{"formula": "Li4AsH", "sg": "#88", "xc": "PBEsol", "mean atomic volume [Å3/atom]": 14.8}
{"formula": "ordered Al0.5In0.5N", "sg": "#187", "xc": "PBEsol+D3(BJ)", "mean atomic volume [Å3/atom]": 16.4}
{"formula": "YGa2BN4", "sg": "Pm", "xc": "PET-OMAD-S (machine-learned potential)", "mean atomic volume [Å3/atom]": 11.1}
{"formula": "Na6MnCl8", "sg": "#225", "case": "-1.5% uniaxial strain parallel to [110]", "xc": "PBEsol", "mean atomic volume [Å3/atom]": 22.9, "measured": "unstrained Na6MnCl8 (Fm-3m): volume = 23.59 Å³/atom (diffraction)"}
{"formula": "ordered SrTi0.5Zr0.5O3", "sg": "#123", "xc": "PBE", "mean atomic volume [Å3/atom]": 13.4}
{"formula": "Pt3Al7", "sg": "#229", "case": "under biaxial strain of -1% in the (110) plane", "xc": "LDA", "mean atomic volume [Å3/atom]": 16.2}
{"formula": "ordered In0.6Ga0.4P0.6As0.4", "sg": "#44", "case": "under biaxial strain of +0.75% in the (010) plane", "xc": "LDA", "mean atomic volume [Å3/atom]": 23.8}
{"formula": "SiBr4 (silicon tetrabromide)", "sg": "#14", "case": "under biaxial strain of +0.5% in the (100) plane", "xc": "PET-MAD-S 1.6+D3(BJ) (machine-learned potential)", "mean atomic volume [Å3/atom]": 33.5, "measured": "unstrained SiBr4 (P21/c): volume = 33.91 Å³/atom (147 K, diffraction)"}
{"formula": "ordered Sc0.5In0.5N", "sg": "#123", "case": "-0.75% uniaxial strain parallel to [001]", "xc": "PBEsol", "mean atomic volume [Å3/atom]": 11.8}
{"formula": "TiNbCo4", "sg": "#216", "case": "under biaxial strain of +1.5% in the (001) plane", "xc": "PBE", "mean atomic volume [Å3/atom]": 12.7}
{"formula": "HfTiGe2", "sg": "Pmma", "case": "-3.6% uniaxial strain along [001]", "xc": "PET-MAD-S 1.6 (machine-learned potential)", "mean atomic volume [Å3/atom]": 16.8}
{"formula": "NbTa5IrPt", "sg": "#25", "xc": "r2SCAN", "mean atomic volume [Å3/atom]": 17.1}
{"formula": "La2FeAlO6", "sg": "Fm-3m", "xc": "PET-OMat-S (machine-learned potential)", "remark": "not the ground state", "mean atomic volume [Å3/atom]": 11.2}
{"formula": "Ga5Al3Se8", "sg": "P3m1", "case": "+2% biaxial strain in the (0001) plane", "xc": "r2SCAN+D3(BJ)", "mean atomic volume [Å3/atom]": 25.3}
{"formula": "YScSi2O7", "sg": "C2", "xc": "PBE+D3(BJ)-ATM", "mean atomic volume [Å3/atom]": 12.2}
{"formula": "Au3CuSn4", "sg": "P2/m", "case": "-2% uniaxial strain along [001]", "xc": "LDA", "mean atomic volume [Å3/atom]": 20.8}
{"formula": "ordered PdIrGe0.5Si0.5", "sg": "#187", "xc": "MACE-MPA-0 (machine-learned potential)", "mean atomic volume [Å3/atom]": 14.2}
{"formula": "CrCoCl4", "sg": "Cmmm", "case": "at 2 GPa", "xc": "PBEsol", "mean atomic volume [Å3/atom]": 17.9}
{"formula": "CrW2CN2", "sg": "#38", "case": "+1% uniaxial strain parallel to [100]", "xc": "PET-OMat-S (machine-learned potential)", "mean atomic volume [Å3/atom]": 9.9}
{"formula": "C (carbon)", "sg": "#227", "case": "-1% uniaxial strain parallel to [110]", "xc": "GFN1-xTB (tight binding)", "mean atomic volume [Å3/atom]": 5.5, "measured": "unstrained C (Fd-3m): volume = 5.67 Å³/atom (313 K, diffraction)"}
{"formula": "HfNiGeSi", "sg": "Pm", "xc": "PBE", "mean atomic volume [Å3/atom]": 15.9}
{"formula": "zincblende boron antimonide", "xc": "PBEsol", "mean atomic volume [Å3/atom]": 17.8}
{"formula": "CrAsO4 (chromium arsenate)", "sg": "#63", "xc": "PBEsol", "remark": "not the ground state", "mean atomic volume [Å3/atom]": 11.1}
{"formula": "BeZnO2", "sg": "#31", "case": "under biaxial strain of -3% in the (001) plane", "xc": "optB88-vdW", "mean atomic volume [Å3/atom]": 9.0}